Task: estimate the GGA-PBEsol result for CsCl-type LiAg [Pm-3m] (+1% biaxial strain in the (110) plane).
Answer: cell volume per atom 15.1 Å³ per atom
Experimentally, unstrained LiAg (Pm-3m) has a volume of 15.90 Å³/atom (diffraction).